DFT results

Task: estimate the HSE06 result for Li3Sn2Cl7 in P1.
Answer: calculated band gap 4.27 eV

Q: What does r2SCAN+D4 give for tetragonal NOClF4 in I4/m?
A: The formation enthalpy is -0.64 eV per atom.

Q: What does r2SCAN+rVV10 give for monoclinic HgPt4Se2S3 in C2/c?
A: The formation enthalpy is -0.40 eV per atom.

Q: What does r2SCAN give for orthorhombic LuPt2Si in Pnma?
A: The total magnetic moment per atom is 0.00 Bohr magnetons per atom.

Task: estimate the r2SCAN+rVV10 result for rhombohedral Na3AlF6 (sodium hexafluoroaluminate) in R-3 (remark: without LO-TO splitting).
Answer: highest optical phonon frequency at Γ 599 1/cm
In the lab, Na3AlF6 (P21/c) shows a highest zone-centre phonon of 608 cm⁻¹ (powder, 295 K, ATR infrared).

Q: What does r2SCAN give for tetragonal AcAu5In in I-4m2?
A: The average volume per atom is 21.2 Å3/atom.

Task: estimate the r2SCAN result for Cu2BeGeS4 in I-42m (temperature: 300).
Answer: largest eigenvalue of κ_lat (r2SCAN, phonon BTE, T = 300 K) 9.54 W m⁻¹ K⁻¹, average lattice thermal conductivity κL at 300 K without isotope scattering (Boltzmann transport equation, r2SCAN) 9.38 W m⁻¹ K⁻¹, four-phonon contribution to the total scattering rate of heat-carrying phonons at 300 K (BTE, r2SCAN) 11 % and phonon mean free path at 50% cumulative lattice thermal conductivity at 300 K (BTE, r2SCAN) 127.0 nm

Q: What does r2SCAN give for rhombohedral Li8Tc in R-3 (spin-restricted)?
A: The average volume per atom is 17.0 Å3/atom.

Task: estimate the rev-vdW-DF2 result for rhombohedral LiHF2 (lithium bifluoride) in R-3m.
Answer: mass density 2.22 g/cm3 and ΔE vs. competing phases -23 meV per atom
When LiHF2 (R-3m) is measured, the density is 2.22 g/cm³.

Task: estimate the r2SCAN result for tetragonal ordered Ga0.125Al0.875 in P4/mmm.
Answer: average volume per atom 16.0 Å3/atom

Q: What does HSE06 give for RbPbBr3 in P4/mbm?
A: The calculated direct band gap is 2.45 eV.

Q: What does r2SCAN+rVV10 give for rhombohedral SbF3 (antimony trifluoride) in R3m?
A: The calculated direct band gap is 6.04 eV.

Task: estimate the r2SCAN result for rhombohedral Li2RuF in R-3m.
Answer: largest site-resolved magnetic moment 0.76 Bohr magnetons and absolute DOS spin polarization at EF 16 %

Q: What does HSE06 give for rhombohedral BaTeO3 (barium tellurite) in R3m?
A: The calculated band gap is 2.58 eV.
In the lab, BaTeO3 (P21/m) shows a band gap of 3.7 eV (powder, diffuse reflectance).

Task: estimate the r2SCAN result for orthorhombic Zr2PdN in Cmcm.
Answer: mass density 8.13 g/cm3, ΔE vs. competing phases 41 meV per atom, cohesion energy 6.35 eV per atom and DOS at the Fermi level 0.83 per eV per atom

Q: What does r2SCAN give for RbTlH2S2 in Pm?
A: The electron effective mass is 0.47 mₑ.